As measured, C3H9ClSi (P21/m) at ambient pressure has a volume of 11.72 Å³/atom (157 K, diffraction). r2SCAN+rVV10 gives C3H9ClSi (space group P21/m) (at 1 GPa) a volume of 10 Å³/atom.

r2SCAN gives ordered Pd5Se0.5S3.5 (space group P1, #1) ([010] axis strained uniaxially by +1%) a volume of 17 Å³/atom.

HSE06 predicts that Ag4SnSiS2Te4 (space group Cm, #8) ([010] axis strained uniaxially by +1.2%) has a volume of 29 Å³/atom.

PET-OMat-S (machine-learned potential) gives Sc3HfAg4 (space group I4/mmm, #139) (I4/mmm-ordered, unlike-pair fraction 42%) a volume of 20 Å³/atom.

r2SCAN gives Ti3MoCo2Si2Ge (space group Ima2, #46) a volume of 14 Å³/atom.

Experimentally, MgO (Fm-3m) has a volume of 9.44 Å³/atom (diffraction). vdW-DF gives MgO (space group R3m, #160) a volume of 13 Å³/atom.

PET-MAD-S 1.6+D3(BJ) (machine-learned potential) predicts that Mg2CdZnTe4 (space group I-42m, #121) ((001)-plane biaxial strain: +1%) has a volume of 32 Å³/atom.

PET-OMAD-S (machine-learned potential) gives Cu3AgTiTe4 (space group I222, #23) a volume of 24 Å³/atom.

In the lab, C16H10O4S10 (P-1) shows a volume of 13.41 Å³/atom (110 K, diffraction). r2SCAN+D3(BJ)-ATM predicts that C16H10O4S10 (space group P-1, #2) has a volume of 13 Å³/atom.

In experiments on CdCr2S4 (Fd-3m), the volume is 19.05 Å³/atom (diffraction). PBEsol gives spinel CdCr2S4 (space group Fd-3m, #227) a volume of 19 Å³/atom.

As measured, unstrained FeB (Pnma) has a volume of 8.23 Å³/atom (300 K, diffraction). r2SCAN+rVV10 gives FeB (space group P-6m2) (+1.5% uniaxial strain along [1-100]) a volume of 8 Å³/atom.

Experiment gives Fe3Si (Fm-3m) a volume of 11.34 Å³/atom (diffraction). PBEsol gives gupeiite (Fe3Si) (NSP calculation) a volume of 10 Å³/atom.

MACE-MPA-0 (machine-learned potential) gives In3Al2GaN5As (space group Cm, #8) a volume of 15 Å³/atom.

r2SCAN predicts that Rh4Fe (space group R-3m) (remark: doubtful) has a volume of 14 Å³/atom.

PET-MAD-S 1.6 (machine-learned potential) gives Ta4B3P (space group R-3m, #166) a volume of 13 Å³/atom.

HSE06 gives GaAl2As3 (space group P3m1, #156) ((0001)-plane biaxial strain: +3.6%) a volume of 24 Å³/atom.

PBEsol predicts that SrLaRu2Pb2 (space group P4mm) has a volume of 26 Å³/atom.

PBEsol predicts that Zr3TiO (space group Pm-3m, #221) has a volume of 17 Å³/atom.

PBEsol gives Mn2S3 (space group R-3c, #167) (at 4.5 gigapascals) a volume of 14 Å³/atom.

As measured, Lu (P63/mmc) has a volume of 29.50 Å³/atom (diffraction). LDA predicts that Lu (space group P63/mmc, #194) has a volume of 26 Å³/atom.

PET-MAD-S 1.6 (machine-learned potential) gives SnHg4SeTe4 (space group I4/mmm, #139) a volume of 28 Å³/atom.

In experiments on C13H16Ru (P212121), the volume is 8.90 Å³/atom (150 K, diffraction). PET-MAD-S 1.6+D3(BJ) (machine-learned potential) predicts that C13H16Ru (space group P212121, #19) has a volume of 8 Å³/atom.

PET-OMat-S (machine-learned potential) predicts that ordered Hf0.25Zr0.75P (space group P-6m2, #187) (P-6m2-ordered, unlike-pair fraction 15%) has a volume of 19 Å³/atom.

PBEsol predicts that Pd2CuIn (space group P4/mmm, #123) has a volume of 15 Å³/atom.